Calculated properties

- TiTaCu in P4/nmm, at 3 GPa: HISS wavenumber of the lowest-lying optical phonon at the Brillouin zone centre (negative if imaginary) 97.65 cm-1
- Rb4Li2BiSb in Amm2, +1.5% uniaxial strain along [001]: PET-OMat-S (machine-learned potential) wavenumber of the lowest-lying optical phonon at the Brillouin zone centre (negative if imaginary) 37.26 cm-1
- TaRh5 in P-62m: PET-MAD-S 1.6 (machine-learned potential) B0 249 GPa
- KTaAs2 in I-42d: DFT-PBEsol volume 33.3 Å³/atom
- Rb4AuBr3 in Cmmm: DFT-r2SCAN enthalpy of formation -1.63 eV per atom
- GaAlO3 in P21/m: DFT-HSE06 volume 10.7 Å³/atom
- Mg2Pb3S3Se2 in R-3m: DFT-r2SCAN volume 24.1 Å³/atom
- NaGaAs in C2/m, at 1.5 GPa: DFT-HSE06 calculated band-gap energy 0.75 eV
- Pt4Pd4MgCd in C2/m: DFT-r2SCAN ρ_calc 14.38 g/cm³, mean NN distance 2.753 Å, a-axis lattice constant 4.879 Å, b 13.86 Å, cell parameter along the c axis 4.879 Å, angle between the a and c axes of the conventional cell 109.9 deg
- ordered GaSb0.75P0.25 in P-43m, -4.5% uniaxial strain along [111]: DFT (LDA) density of states within about 0.2 eV of the Fermi energy 0.034 states/eV per atom, ΔE vs. the undeformed cell 17.90 meV/atom, uniaxial stress σ (positive in tension) -4.805 GPa
- Sr2Au in Pnnm, +1.2% biaxial strain in the (010) plane: DFT (LDA) density of states within about 0.2 eV of the Fermi energy 0.583 states/eV per atom
- InGa4P2Sb3 in R3m, at 4 GPa: PET-OMat-S (machine-learned potential) (remark: without LO-TO splitting) ω_max(Γ) 358 cm-1
- Ge2TiF8 in C2/m: rVV10 Ge-site bond length averaged over the 5 nearest neighbours 2.197 Å
- In2N in I41/amd: DFT-r2SCAN (remark: without LO-TO splitting) ω_max(Γ) 478 cm-1
- CuAg2C3N3S3 in Cm, +3.6% biaxial strain in the (001) plane, other dimensions held: DFT-PBEsol wavenumber of the lowest-lying optical phonon at the Brillouin zone centre (negative if imaginary) 38.62 cm-1, average electronic part of the relative permittivity 3.970, mean long-wavelength refractive index 1.992
- ZnCd2O3 in Cmc21: r2SCAN+rVV10 directionally averaged hole effective mass (harmonic mean) 0.210 mₑ
- ordered AlP0.25Sb0.75 in I-42m, on the lattice of Al4AsSb3: MACE-MPA-0 (machine-learned potential) (remark: without LO-TO splitting) ω_max(Γ) 338 cm-1
- HfCuNi in I4mm, on the lattice of HfPdNi: DFT-r2SCAN density of states within about 0.2 eV of the Fermi energy 0.379 states/eV per atom, mean Fermi speed 4.990 10⁵ m/s, Drude plasma energy ħω_p averaged over directions 4.278 eV, intraband plasma frequency ωp (E ∥ ab) 4.530 eV, free-carrier plasma energy in the c direction 3.721 eV, mean ρ0 × λ over crystal directions 14.69 10⁻¹⁶ Ω m²
- Zr3GeO8 in C2/m: rigid-ion Morse (force field) volume 11.9 Å³/atom [measured: Zr3GeO8 (I-42m): volume 10.91 Å³/atom (diffraction)]
- TiV2TaSi4 in Pmm2: DFT-PBEsol B0 176 GPa
- Ca2SrZr2O7 in I4/mmm: DFT-PBEsol volume 14.1 Å³/atom
- Sr2Au2MgO2Se2 in I4/mmm: AK13 (remark: doubtful) average electronic part of the relative permittivity 6.773, mean long-wavelength refractive index 2.603
- PtSn2S3Se3 in P3m1: rVV10 enthalpy of formation -0.38 eV per atom
- Ni3Pd in I4/mmm: DFT-HSE06 (remark: doubtful: the run may have ended in a false, metastable or unconverged electronic or spin state) wavenumber of the lowest-lying optical phonon at the Brillouin zone centre (negative if imaginary) 142.3 cm-1
- RbTlIn2Cl4 in P2/m, +3.6% biaxial strain in the (010) plane: DFT-r2SCAN a-axis lattice constant 8.188 Å, b 4.391 Å, cell parameter along the c axis 8.193 Å, ρ_calc 3.955 g/cm³, mean NN distance 3.214 Å, minimum first-shell coordination distance d_min of In 3.193 Å
- HgMg3Se3Te in P3m1: DFT-HSE06 calculated band-gap energy 1.30 eV
- Pd3Se2 in R32: DFT-PBEsol calculated band-gap energy 0.00 eV
- TiTaWMo in Pm: EAM (force field) (remark: without LO-TO splitting) ω_max(Γ) 274 cm-1
- VIrGe in F-43m: DFT-PBEsol volume 16.0 Å³/atom
- T′-phase La2CuO4, +2% biaxial strain in the (001) plane, other dimensions held: DFT-PBEsol density of states within about 0.2 eV of the Fermi energy 0.157 states/eV per atom, ΔE vs. the undeformed cell 12.65 meV/atom, average in-plane stress (tensile positive) 6.921 GPa
- Pd3Sn in I4/mmm, on the lattice of Ni3Sn: DFT-r2SCAN density of states within about 0.2 eV of the Fermi energy 0.241 states/eV per atom, mean Fermi speed 10.55 10⁵ m/s, Drude plasma energy ħω_p averaged over directions 7.668 eV, intraband plasma frequency ωp (E ∥ ab) 6.697 eV, free-carrier plasma energy in the c direction 9.311 eV, mean ρ0 × λ over crystal directions 9.179 10⁻¹⁶ Ω m²
- VNb4 in R-3m: PET-OMAD-S (machine-learned potential) wavenumber of the lowest-lying optical phonon at the Brillouin zone centre (negative if imaginary) 124.2 cm-1